[DFT (r2SCAN)] platinum monoboride (PtB) (I4/mmm): cell volume per atom = 14 Å³/atom; vs lab value: PtB (P63/mmc): volume = 9.91 Å³/atom (diffraction)
[DFT (PBEsol)] LaAl2Si2 (Fmmm): cell volume per atom = 19 Å³/atom